HSE06 run on insizwaite (PtBi2) finished: density of states within about 0.4 eV of the Fermi energy = 0.279 states/eV per atom
PBEsol+DMFT run on CoPdNi2In (P3m1) finished: max. long-lived d moment (PM state) = 1.682 μB, maximum short-time (τ = 0) d-shell moment = 1.897 μB
PBEsol run on K2Li2PtO4 (C2/m) finished: computed minimum direct energy gap = 1.383 eV
HSE06 run on KCl2 (I4/mmm), at the lattice parameters of RbCl2 finished: computed E_g = 4.46 eV
rev-vdW-DF2 run on AlBN2 (Pm), under 10 GPa (remark: without LO-TO splitting) finished: highest Γ-point phonon frequency = 960 cm^-1
r²SCAN run on theta-TaN (P-6m2), +0.75% biaxial strain in the (10-10) plane finished: c = 2.906 Å, crystal density = 14.87 g/cm³, mean NN distance = 2.228 Å, minimum first-shell coordination distance d_min of Ta = 2.228 Å, largest Ta–ligand distance in the first coordination shell = 2.238 Å, (10-10) out-of-plane strain = -0.403 % [experiment: unstrained TaN (P-6m2): a = 2.938, c = 2.883 Å (diffraction); unstrained TaN (hexagonal, P-62m): density = 14.36 g/cm³ (theoretical density)]
rev-vdW-DF2 run on Mg2Al2Se3Te2 (P-3m1) finished: C13 = 12.77 GPa, C33 = 50.47 GPa, C44 = 13.07 GPa, ν_H = 0.258
r²SCAN run on LaIrAl5 (P4/mmm) finished: density of states within about 0.2 eV of the Fermi energy = 0.236 states/eV per atom
GW (G0W0@r2SCAN) run on KHS (P21/m) finished: computed minimum direct energy gap = 5.933 eV
HSE06 run on wurtzite MgSe, under biaxial strain of +2.4% in the (10-10) plane, other dimensions fixed finished: computed E_g = 3.44 eV [experiment: unstrained MgSe (zinc blende, F-43m): band gap = 4.05 eV (300 K)]
LDA run on MgLaAg2 (R-3m) finished: volume = 22.3 Å3/atom
LDA run on GaAl2As2Sb (Imm2), (010) in-plane biaxial strain of +1.2% finished: strain energy per atom = 2.815 meV per atom, average in-plane stress (tensile positive) = 1.667 GPa